DFT results

InAl₃B₂Sb₆ (P3m1) / sX-LDA / theoretical electronic band gap 0.0 eV
Au2Ga2P2SbAs (P2) / HSE06 / ΔEf 0.0 eV atom⁻¹
B2NAs (R3m) / HSE06 / V/N 10 Å3/atom
ordered AlP₀.₅Sb₀.₅ (R3m), (0001) in-plane biaxial strain of -1.2% / HSE06 / theoretical electronic band gap 1.0 eV
MgZrIrCo (F4̄3m) / HSE12 / Hill-averaged Poisson ratio 0.241 / longitudinal sound velocity vl (polycrystalline) 5.672 km s⁻¹ / polycrystalline shear wave velocity 3.312 km s⁻¹ / Debye temperature from elastic wave velocities 440.6 K
PbHg₂ZnTe₄ (P3m1) / r2SCAN0 / V/N 36 Å3/atom
ScAg₃As₂O₈ (C2/m), under an applied pressure of 8 GPa / TASK / theoretical electronic band gap 2.2 eV
wurtzite GaSb (P63mc) / TPSSh / theoretical electronic band gap 0.7 eV; vs experiment: GaSb (P63mc): band gap = 0.84 eV (nanostructure, monochromated valence EELS onset)
BeCdZn₂S₄ (R3m) / r2SCAN / theoretical Eg^dir 2.258 eV
Mg₂Ga₂S₅ (P3̄m1) / BEEF-vdW / ΔEf -1.1 eV atom⁻¹
Hf2Mo (P-3m1) / PBEsol / lowest zone-centre optic mode frequency (negative when imaginary) 31.28 cm⁻¹
SnS (Pnma), -1.2% uniaxial strain along [001] / PBEsol / V/N 23 Å3/atom; vs experiment: unstrained SnS (Pnma): volume = 24.54 Å³/atom (diffraction)
CaLiLuIn (F-43m) / SevenNet-l3i5 (machine-learned potential) (remark: without LO-TO splitting) / ω_max(Γ) 194 cm⁻¹
ordered MnS₀.₂₅Te₀.₇₅ (R3m) / r2SCAN (remark: not the ground state) / V/N 30 Å3/atom
BeZn3Se4 (Pm) / WC (remark: doubtful: it includes the strain energy of another functional's geometry) / ΔEf -0.7 eV atom⁻¹
ZrAuZn4 (P6/mmm), -0.8% biaxial strain in the (11-20) plane / r2SCAN (remark: without LO-TO splitting) / ω_max(Γ) 228 cm⁻¹